First-principles data

We ran DFT-PBEsol on LaBiO4 (space group I41/a) (remark: without LO-TO splitting) and found that its highest optical phonon frequency at Γ is 604 cm-1.

When K2Na2MgZn3P4 (space group Fmm2) (+2% uniaxial strain along [100]) is calculated with DFT (r2SCAN) (remark: without LO-TO splitting), the highest optical phonon frequency at Γ is 340 cm-1.

When GaHI (space group Immm) is calculated with DFT (r2SCAN) (remark: without LO-TO splitting), the highest optical phonon frequency at Γ is 4391 cm-1.

When tetragonal Ru3RhSn8 (space group P422) (under biaxial strain of +2% in the (100) plane, other dimensions fixed) is calculated with DFT-PBEsol (remark: without LO-TO splitting), the highest optical phonon frequency at Γ is 214 cm-1.

We ran DFT-PBEsol on trigonal ZrTi4HfN6 (space group P3m1) (remark: without LO-TO splitting) and found that its highest optical phonon frequency at Γ is 589 cm-1.

We ran DFT (LDA) on NbAs (space group I41md) (-2% biaxial strain in the (110) plane) (remark: without LO-TO splitting) and found that its highest optical phonon frequency at Γ is 311 cm-1. In experiments on unstrained NbAs (body-centred tetragonal, non-centrosymmetric (C4v), I41md), the highest zone-centre phonon is 275 cm⁻¹ (single crystal, 300 K, Raman spectroscopy).

When AgHg2AlTe4 (space group I-42m) is calculated with DFT-PBEsol (remark: without LO-TO splitting), the highest optical phonon frequency at Γ is 293 cm-1.

When Ag2CuZn (space group C2/m) is calculated with DFT-PBEsol (remark: without LO-TO splitting), the highest optical phonon frequency at Γ is 208 cm-1.

We ran PET-MAD-S 1.6 (machine-learned potential) on CaZn5As4 (space group P-3m1) (remark: without LO-TO splitting) and found that its highest optical phonon frequency at Γ is 219 cm-1.

We ran GFN1-xTB (tight binding) on fluorite-type nickel disilicide (biaxially strained by -0.75% in the (110) plane) (remark: without LO-TO splitting) and found that its highest optical phonon frequency at Γ is 201 cm-1.

We ran DFT-PBEsol on tetragonal NiO (nickel oxide) (space group P42/mmc) (remark: without LO-TO splitting) and found that its highest optical phonon frequency at Γ is 671 cm-1. As measured, NiO (R-3m) has a highest zone-centre phonon of 398.6 cm⁻¹ (295 K, infrared reflectivity).

We ran MACE-MPA-0 (machine-learned potential) on rhombohedral Sc2SeP (space group R-3m) (remark: without LO-TO splitting) and found that its highest optical phonon frequency at Γ is 304 cm-1.

We ran DFT (r2SCAN) on Ta4MoW5 (space group P4/mmm) (remark: without LO-TO splitting) and found that its highest optical phonon frequency at Γ is 256 cm-1.

When orthorhombic AlHBr (space group Immm) (in the TlHBr lattice) is calculated with DFT (r2SCAN) (remark: without LO-TO splitting), the highest optical phonon frequency at Γ is 4414 cm-1.

We ran DFT (r2SCAN) on rhombohedral Sc2O3 (scandium oxide) (space group R-3) (in the In2O3 lattice) (remark: without LO-TO splitting) and found that its highest optical phonon frequency at Γ is 578 cm-1. As measured, unstrained Sc2O3 (Ia-3) has a highest zone-centre phonon of 669 cm⁻¹ (powder, Raman).

When tetragonal Hf2GaBi3 (space group P-4m2) (external pressure of 3 GPa) is calculated with SevenNet-0 (machine-learned potential) (remark: without LO-TO splitting), the highest optical phonon frequency at Γ is 160 cm-1.

When orthorhombic Mo2MnVPt4 (space group Cmmm) is calculated with DFT-PBEsol (remark: without LO-TO splitting), the highest optical phonon frequency at Γ is 251 cm-1.

We ran hybrid DFT (HSE06) on hexagonal YOs (space group P63/mmc) (remark: without LO-TO splitting) and found that its highest optical phonon frequency at Γ is 278 cm-1.

We ran HSEsol on cubic Ti6ZnSi (space group Pm-3) (remark: without LO-TO splitting) and found that its highest optical phonon frequency at Γ is 376 cm-1.

When orthorhombic MnPd2PtO6 (space group Cmmm) (biaxially strained by +1.5% in the (001) plane) is calculated with DFT-PBEsol (remark: without LO-TO splitting), the highest optical phonon frequency at Γ is 716 cm-1.

We ran DFT (r2SCAN) on orthorhombic WSi3C4 (space group Amm2) (biaxially strained by -3% in the (001) plane) (remark: without LO-TO splitting) and found that its highest optical phonon frequency at Γ is 880 cm-1.

When CsNaHgSe2 (space group I-4m2) (on the lattice of CsNaHgTe2) is calculated with DFT-PBEsol (remark: without LO-TO splitting), the highest optical phonon frequency at Γ is 203 cm-1.

When tetragonal Zr2TiPt (space group P4/mmm) (in the Zr2TiNi lattice) is calculated with DFT-PBEsol (remark: without LO-TO splitting), the highest optical phonon frequency at Γ is 278 cm-1.

We ran hybrid DFT (HSE06) on tetragonal Zr2Co (space group I4/mcm) (remark: without LO-TO splitting) and found that its highest optical phonon frequency at Γ is 212 cm-1.

When tetragonal PtAl4Sn (space group P4/mmm) is calculated with HSE12s (remark: without LO-TO splitting), the highest optical phonon frequency at Γ is 360 cm-1.

We ran DFT-PBEsol on orthorhombic Ag2HgSiSe4 (space group Pmn21) (in the Ag2HgSiS4 lattice) (remark: without LO-TO splitting) and found that its highest optical phonon frequency at Γ is 468 cm-1.

When tetragonal La4Ag3Zn (space group P4/mmm) (external pressure of 2 GPa) is calculated with DFT-PBEsol (remark: without LO-TO splitting), the highest optical phonon frequency at Γ is 126 cm-1.

We ran hybrid DFT (HSE06) on monoclinic Ti2MoAl2 (space group C2/m) (remark: without LO-TO splitting) and found that its highest optical phonon frequency at Γ is 363 cm-1.

We ran DFT (r2SCAN) on NiAs-type magnesium telluride (space group P63/mmc) (under biaxial strain of +3% in the (11-20) plane, other dimensions fixed) (remark: without LO-TO splitting) and found that its highest optical phonon frequency at Γ is 287 cm-1.

When tetragonal B2NAs (space group I-42d) is calculated with DFT (r2SCAN) (remark: without LO-TO splitting), the highest optical phonon frequency at Γ is 880 cm-1.

When rhombohedral Y2Sc2AlN5 (space group R3m) (uniaxial [1-100] strain of -1%) is calculated with DFT-PBEsol (remark: without LO-TO splitting), the highest optical phonon frequency at Γ is 643 cm-1.

We ran HISS on hcp Al (space group P63/mmc) (+1.6% uniaxial strain along [0001]) (remark: without LO-TO splitting) and found that its highest optical phonon frequency at Γ is 300 cm-1.